Hf₅Pd in Cmmm was studied in r2SCAN meta-GGA, where its density equals 13.40 g/cm³, its mean distance to the nearest neighbour equals 2.891 Å, its lattice constant a equals 4.903 Å, its lattice constant b equals 15.15 Å, its lattice constant c equals 3.333 Å and its mean distance from the Hf site to its first shell of neighbours equals 3.200 Å.

Within r2SCAN meta-GGA, F₆PtTa in Fm3̄m is found to have a density of 5.021 g/cm³, a mean distance to the nearest neighbour of 1.973 Å, a lattice constant a of 8.654 Å and a mean distance from the Pt site to its 6 nearest neighbours of 2.418 Å.

Within r2SCAN meta-GGA, Al₃As₃InSb in Pmm2 is found to have a density of 4.367 g/cm³, a mean distance to the nearest neighbour of 2.523 Å, a lattice constant a of 4.177 Å, a lattice constant b of 4.178 Å, a lattice constant c of 11.82 Å and a mean distance from the Sb site to its 4 nearest neighbours of 2.634 Å.

Mn₂Sc in Fd3̄m was studied in DFT (PBEsol), where its density equals 6.402 g/cm³, its mean distance to the nearest neighbour equals 2.561 Å, its lattice constant a equals 6.849 Å and its mean distance from the Sc site to its 16 nearest neighbours equals 2.871 Å.

GaIn₂N₄Sb in Amm2 was studied in r2SCAN meta-GGA, where its density equals 6.720 g/cm³, its mean distance to the nearest neighbour equals 2.054 Å, its lattice constant a equals 3.364 Å, its lattice constant b equals 7.568 Å, its lattice constant c equals 9.263 Å and its mean distance from the Sb site to its 4 nearest neighbours equals 2.227 Å.

Within DFT (PBEsol), BiI₆MgTl in P312 is found to have a density of 5.308 g/cm³, a mean distance to the nearest neighbour of 2.985 Å, a lattice constant a of 7.642 Å, a lattice constant c of 7.418 Å and a mean distance from the Tl site to its 6 nearest neighbours of 3.419 Å.

MgOSc₃ in Cmmm was studied in r2SCAN meta-GGA, where its density equals 3.172 g/cm³, its mean distance to the nearest neighbour equals 2.395 Å, its lattice constant a equals 6.410 Å, its lattice constant b equals 12.83 Å, its lattice constant c equals 4.460 Å and its shortest distance from Sc to another atom equals 2.201 Å.

stishovite (SiO2) in P42/mnm was studied in HSE06 hybrid DFT, where its density equals 4.290 g/cm³, its mean distance to the nearest neighbour equals 1.756 Å, its lattice constant a equals 4.180 Å, its lattice constant c equals 2.662 Å and its shortest distance from Si to another atom equals 1.756 Å. When it is measured, the density is 4.3 g/cm³ (stishovite, approximate) and a = 4.18, c = 2.667 Å (stishovite).

AuIr₃ in R3̄m was studied in r2SCAN meta-GGA, where its density equals 21.35 g/cm³, its mean distance to the nearest neighbour equals 2.705 Å, its lattice constant a equals 2.760 Å, its lattice constant c equals 27.37 Å and its shortest distance from Au to another atom equals 2.760 Å.

Within r²SCAN+rVV10, GeI₂ in P6₃mc is found to have a density of 5.071 g/cm³, a mean distance to the nearest neighbour of 3.001 Å, a lattice constant a of 4.222 Å, a lattice constant c of 13.85 Å and a mean distance from the I site to its 3 nearest neighbours of 3.001 Å. In experiments on GeI2 (P63mc), c = 13.33 Å (Cd(OH)Cl type (C27)).

C₂Ge₂TaTi₃ in Pmm2 was studied in r2SCAN meta-GGA, where its density equals 7.172 g/cm³, its mean distance to the nearest neighbour equals 2.309 Å, its lattice constant a equals 3.049 Å, its lattice constant b equals 5.756 Å, its lattice constant c equals 6.515 Å and its mean distance from the Ge site to its 10 nearest neighbours equals 2.846 Å.

InO₇Ru₂Y in Imma was studied in r2SCAN meta-GGA (remark: not the ground state), where its density equals 6.725 g/cm³, its mean distance to the nearest neighbour equals 2.030 Å, its lattice constant a equals 7.058 Å, its lattice constant b equals 7.199 Å, its lattice constant c equals 10.06 Å and its mean distance from the Ru site to its 6 nearest neighbours equals 1.987 Å.

CdGeO₃ perovskite was studied in r2SCAN meta-GGA, where its density equals 7.480 g/cm³, its mean distance to the nearest neighbour equals 1.975 Å, its lattice constant a equals 5.290 Å, its lattice constant b equals 7.465 Å, its lattice constant c equals 5.240 Å and its mean distance from the Ge site to its 6 nearest neighbours equals 1.919 Å. Measurements on CdGeO3 (Pnma) find a = 5.261, b = 7.426, c = 5.211 Å (diffraction, on the paper's own axes). Measurements on CdGeO3 (diopside type, C2/c) find a density of 5.7 g/cm³ (direct density measurement).

O₂Zr in Pbcn was studied in r2SCAN meta-GGA, where its density equals 5.475 g/cm³, its mean distance to the nearest neighbour equals 2.047 Å, its lattice constant a equals 4.999 Å, its lattice constant b equals 5.717 Å, its lattice constant c equals 5.231 Å and its mean distance from the Zr site to its 6 nearest neighbours equals 2.115 Å. Measurements on O2Zr (phase not stated) find a density of 6 g/cm³ (commercial gauge block ceramic).

Within r2SCAN meta-GGA, CrSbZr in Pnma is found to have a density of 7.352 g/cm³, a mean distance to the nearest neighbour of 2.771 Å, a lattice constant a of 6.960 Å, a lattice constant b of 4.147 Å, a lattice constant c of 8.294 Å and a mean distance from the Sb site to its 9 nearest neighbours of 2.849 Å.

GaNiTa in Cmcm was studied in r2SCAN meta-GGA, where its density equals 12.10 g/cm³, its mean distance to the nearest neighbour equals 2.517 Å, its lattice constant a equals 3.967 Å, its lattice constant b equals 10.93 Å, its lattice constant c equals 3.920 Å and its shortest distance from Ni to another atom equals 2.488 Å.

CoCr₃ in Pm3̄n was studied in r2SCAN meta-GGA, where its density equals 8.049 g/cm³, its mean distance to the nearest neighbour equals 2.295 Å, its lattice constant a equals 4.459 Å and its mean distance from the Co site to its 12 nearest neighbours equals 2.493 Å.

Ag₄Sc₅Tl in P4/mmm was studied in r2SCAN meta-GGA, where its density equals 6.956 g/cm³, its mean distance to the nearest neighbour equals 2.971 Å, its lattice constant a equals 3.443 Å, its lattice constant c equals 17.33 Å and its mean distance from the Tl site to its 8 nearest neighbours equals 3.105 Å.

Within r2SCAN meta-GGA, Mn3IrCu2Al3 in P-62m (at 12 GPa) is found to have a density of 8.045 g/cm³, a mean distance to the nearest neighbour of 2.502 Å and a mean distance from the Mn site to its 15 nearest neighbours of 2.832 Å.

Within HSE06+D3, Bi₄P₂Se₃ in P3̄m1 is found to have a density of 7.794 g/cm³, a mean distance to the nearest neighbour of 2.839 Å, a lattice constant a of 4.096 Å, a lattice constant c of 16.64 Å and a mean distance from the P site to its 6 nearest neighbours of 2.910 Å.

L12 LaSn3 in Pm-3m was studied in DFT (PBEsol), where its density equals 7.748 g/cm³, its mean distance to the nearest neighbour equals 3.347 Å, its lattice constant a equals 4.734 Å and its mean distance from the La site to its 12 nearest neighbours equals 3.347 Å. Measurements on LaSn3 (Pm-3m) find a = 4.782 Å (ordered Cu3Au type).

Within HSE06 hybrid DFT, CdO₄Sr₃ in Pm3̄m is found to have a density of 5.673 g/cm³, a mean distance to the nearest neighbour of 2.524 Å, a lattice constant a of 5.047 Å and a mean distance from the Cd site to its 6 nearest neighbours of 2.524 Å.

Within DFT (PBEsol), Au3PTe2S2 in Pc is found to have a density of 7.595 g/cm³, a mean distance to the nearest neighbour of 2.280 Å, a lattice constant a of 6.498 Å, a lattice constant b of 7.006 Å, a lattice constant c of 10.86 Å and a β of the conventional cell of 123.6 °.

SrMnNiGe2 in F222 (F222 order) was studied in r2SCAN meta-GGA, where its density equals 6.079 g/cm³, its mean distance to the nearest neighbour equals 2.584 Å, its lattice constant a equals 5.942 Å, its lattice constant b equals 10.59 Å and its lattice constant c equals 18.05 Å.

Ag₈In₃Sn in R3m was studied in r2SCAN meta-GGA, where its density equals 9.119 g/cm³ and its mean distance to the nearest neighbour equals 2.916 Å.

Within DFT (PBEsol), Cd₆SSe₆Sn in R3m is found to have a density of 6.881 g/cm³, a mean distance to the nearest neighbour of 2.792 Å, a lattice constant a of 3.986 Å, a lattice constant c of 68.34 Å and a mean distance from the Cd site to its 6 nearest neighbours of 2.804 Å.

Within r2SCAN meta-GGA, AsBiGaLa in C222₁ is found to have a density of 7.650 g/cm³, a mean distance to the nearest neighbour of 2.877 Å, a lattice constant a of 4.310 Å, a lattice constant b of 22.91 Å, a lattice constant c of 4.331 Å and a mean distance from the As site to its 2 nearest neighbours of 2.614 Å.

Within DFT (PBEsol), CGaLuRu₂ in Cmcm is found to have a density of 10.51 g/cm³, a mean distance to the nearest neighbour of 2.107 Å, a lattice constant a of 3.194 Å, a lattice constant b of 11.92 Å, a lattice constant c of 7.621 Å and a mean distance from the Lu site to its 4 nearest neighbours of 2.510 Å.

Within r2SCAN meta-GGA, AlC₂SnTi₄ in P6̄m2 is found to have a density of 5.207 g/cm³, a mean distance to the nearest neighbour of 2.321 Å, a lattice constant a of 3.114 Å, a lattice constant c of 13.71 Å and a mean distance from the Sn site to its 12 nearest neighbours of 3.035 Å.

Within r2SCAN meta-GGA, Mo₂N₂NbSi in P4mm is found to have a density of 7.698 g/cm³, a mean distance to the nearest neighbour of 2.238 Å, a lattice constant a of 2.882 Å, a lattice constant c of 8.856 Å and a mean distance from the Nb site to its first shell of neighbours of 2.212 Å.

Within DFT (PBEsol), Al₅As₂In₃P₆ in R3m is found to have a density of 3.701 g/cm³, a mean distance to the nearest neighbour of 2.432 Å, a lattice constant a of 4.008 Å, a lattice constant c of 78.84 Å and a mean distance from the Al site to its 4 nearest neighbours of 2.424 Å.

Within r2SCAN meta-GGA, Ru₃Si₃Ti₂W in Amm2 is found to have a density of 8.705 g/cm³, a mean distance to the nearest neighbour of 2.478 Å, a lattice constant a of 3.622 Å, a lattice constant b of 10.84 Å, a lattice constant c of 6.480 Å and a mean distance from the Ti site to its 11 nearest neighbours of 2.776 Å.